Calculated properties

Within EAM (force field), trigonal CuPdAu7 in P-31c is found to have a polycrystalline shear modulus in the Voigt-Reuss-Hill approximation of 32.87 GPa, a Young's modulus (Voigt–Reuss–Hill average) of 92.57 GPa, a highest Γ-point phonon frequency of the simulation cell of 154.4 1/cm, an energy relative to the P312 ordering of -0.073 meV/atom, a Poisson's ratio (Voigt–Reuss–Hill average) of 0.408 and a longitudinal acoustic velocity (polycrystalline average) of 3.464 km/s.
Li2SiS2Se in Imm2 was studied in PET-OMAD-S (machine-learned potential), where its polycrystalline shear modulus in the Voigt-Reuss-Hill approximation equals 14.30 GPa, its Young's modulus (Voigt–Reuss–Hill average) equals 38.02 GPa, its Poisson's ratio (Voigt–Reuss–Hill average) equals 0.330, its longitudinal acoustic velocity (polycrystalline average) equals 4.700 km/s, its polycrystalline transverse sound velocity equals 2.370 km/s and its Debye temperature derived from elastic moduli equals 290.9 K.
Within MACE-MPA-0 (machine-learned potential), Nb2CoTa5 in Imm2 is found to have a polycrystalline shear modulus in the Voigt-Reuss-Hill approximation of 55.82 GPa, a Young's modulus (Voigt–Reuss–Hill average) of 153.5 GPa, a Poisson's ratio (Voigt–Reuss–Hill average) of 0.375, a longitudinal acoustic velocity (polycrystalline average) of 4.497 km/s, a polycrystalline transverse sound velocity of 2.011 km/s and a Debye temperature derived from elastic moduli of 261.2 K.
Within PET-OMat-S (machine-learned potential), Hf3VO8 in Pm (remark: doubtful) is found to have a polycrystalline shear modulus in the Voigt-Reuss-Hill approximation of 21.24 GPa, a Young's modulus (Voigt–Reuss–Hill average) of 60.16 GPa, a Poisson's ratio (Voigt–Reuss–Hill average) of 0.416, a longitudinal acoustic velocity (polycrystalline average) of 5.445 km/s, a polycrystalline transverse sound velocity of 2.062 km/s and a Debye temperature derived from elastic moduli of 257.5 K.
Within DFT (PBEsol), Ag2CaBr4 in C2/m is found to have a polycrystalline shear modulus in the Voigt-Reuss-Hill approximation of 6.43 GPa, a Young's modulus (Voigt–Reuss–Hill average) of 17.59 GPa, a Poisson's ratio (Voigt–Reuss–Hill average) of 0.367, a longitudinal acoustic velocity (polycrystalline average) of 2.543 km/s and a polycrystalline transverse sound velocity of 1.166 km/s.
trigonal In5GaP3Sb3 in P3m1 was studied in DFT (PBEsol), where its polycrystalline shear modulus in the Voigt-Reuss-Hill approximation equals 24.99 GPa, its Young's modulus (Voigt–Reuss–Hill average) equals 64.82 GPa, its single-crystal elastic constant C11 equals 90.05 GPa, its single-crystal elastic constant C12 equals 37.59 GPa, its single-crystal elastic constant C13 equals 30.12 GPa and its single-crystal elastic constant C33 equals 104.0 GPa.
Within DFT (PBEsol), Sc2S2Te in Immm is found to have a polycrystalline shear modulus in the Voigt-Reuss-Hill approximation of 32.16 GPa, a Young's modulus (Voigt–Reuss–Hill average) of 80.28 GPa, a Poisson's ratio (Voigt–Reuss–Hill average) of 0.248, a longitudinal acoustic velocity (polycrystalline average) of 4.982 km/s and a polycrystalline transverse sound velocity of 2.883 km/s.
trigonal LaGaN2 in P3_121 was studied in MACE-MPA-0 (machine-learned potential), where its polycrystalline shear modulus in the Voigt-Reuss-Hill approximation equals 47.57 GPa, its Young's modulus (Voigt–Reuss–Hill average) equals 125.2 GPa, its single-crystal elastic constant C11 equals 180.6 GPa, its single-crystal elastic constant C12 equals 88.93 GPa, its single-crystal elastic constant C13 equals 76.70 GPa and its single-crystal elastic constant C33 equals 172.7 GPa.
AlB2-type chromium diboride was studied in MACE-MPA-0 (machine-learned potential), where its polycrystalline shear modulus in the Voigt-Reuss-Hill approximation equals 172.7 GPa, its Young's modulus (Voigt–Reuss–Hill average) equals 420.8 GPa, its single-crystal elastic constant C11 equals 591.2 GPa, its single-crystal elastic constant C12 equals 137.2 GPa, its single-crystal elastic constant C13 equals 101.5 GPa and its single-crystal elastic constant C33 equals 418.1 GPa. When CrB2 (P6/mmm) is measured, the shear modulus is 175 GPa (single crystal, 300 K, rectangular parallelepiped resonance), the Young's modulus is 540 GPa, the C11 is 583.7 GPa (single crystal, 300 K, rectangular parallelepiped resonance), the C12 is 117.3 GPa (single crystal, 300 K, rectangular parallelepiped resonance), the C13 is 119.7 GPa (single crystal, 300 K, rectangular parallelepiped resonance) and the C33 is 343.3 GPa (single crystal, 300 K, rectangular parallelepiped resonance).
rhombohedral Ca2RuAgO6 in R3 was studied in MACE-MPA-0 (machine-learned potential), where its polycrystalline shear modulus in the Voigt-Reuss-Hill approximation equals 23.13 GPa, its Young's modulus (Voigt–Reuss–Hill average) equals 60.14 GPa, its single-crystal elastic constant C11 equals 121.8 GPa, its single-crystal elastic constant C12 equals 73.99 GPa, its single-crystal elastic constant C13 equals 25.78 GPa and its single-crystal elastic constant C33 equals 43.97 GPa.
BaSrCl4 in P4/mmm was studied in DFT-LDA, where its polycrystalline shear modulus in the Voigt-Reuss-Hill approximation equals 15.93 GPa, its Young's modulus (Voigt–Reuss–Hill average) equals 43.01 GPa, its single-crystal elastic constant C11 equals 67.96 GPa, its single-crystal elastic constant C12 equals 41.14 GPa and its single-crystal elastic constant C13 equals 33.23 GPa.
Within MACE-MPA-0 (machine-learned potential), trigonal Zr3NbIn2C2 in P3m1 is found to have a polycrystalline shear modulus in the Voigt-Reuss-Hill approximation of 75.26 GPa, a Young's modulus (Voigt–Reuss–Hill average) of 190.8 GPa, a single-crystal elastic constant C11 of 240.7 GPa, a single-crystal elastic constant C12 of 93.65 GPa, a single-crystal elastic constant C13 of 82.36 GPa and a single-crystal elastic constant C33 of 235.9 GPa.
orthorhombic Ca3YNP2 in Immm was studied in optPBE-vdW, where its polycrystalline shear modulus in the Voigt-Reuss-Hill approximation equals 48.77 GPa, its Young's modulus (Voigt–Reuss–Hill average) equals 118.5 GPa, its Poisson's ratio (Voigt–Reuss–Hill average) equals 0.215, its longitudinal acoustic velocity (polycrystalline average) equals 6.674 km/s and its polycrystalline transverse sound velocity equals 4.021 km/s.
Within SevenNet-0 (machine-learned potential), tetragonal LuPt2Al2 in P4/nmm is found to have a polycrystalline shear modulus in the Voigt-Reuss-Hill approximation of 11.31 GPa, a Young's modulus (Voigt–Reuss–Hill average) of 32.91 GPa, a single-crystal elastic constant C11 of 124.9 GPa, a single-crystal elastic constant C12 of 120.5 GPa, a single-crystal elastic constant C13 of 115.3 GPa and a single-crystal elastic constant C33 of 153.9 GPa.
Within SevenNet-l3i5 (machine-learned potential), monoclinic Pb2ZnSnTe4 in P2/m is found to have a polycrystalline shear modulus in the Voigt-Reuss-Hill approximation of 13.57 GPa, a Young's modulus (Voigt–Reuss–Hill average) of 36.52 GPa, a Poisson's ratio (Voigt–Reuss–Hill average) of 0.345, a longitudinal acoustic velocity (polycrystalline average) of 2.816 km/s, a polycrystalline transverse sound velocity of 1.370 km/s and a Debye temperature derived from elastic moduli of 144.6 K.
Sc3Co2Ag3 in P-62m was studied in SevenNet-l3i5 (machine-learned potential), where its polycrystalline shear modulus in the Voigt-Reuss-Hill approximation equals 25.20 GPa, its Young's modulus (Voigt–Reuss–Hill average) equals 69.44 GPa, its single-crystal elastic constant C11 equals 146.4 GPa, its single-crystal elastic constant C12 equals 82.09 GPa, its single-crystal elastic constant C13 equals 70.14 GPa and its single-crystal elastic constant C33 equals 122.0 GPa.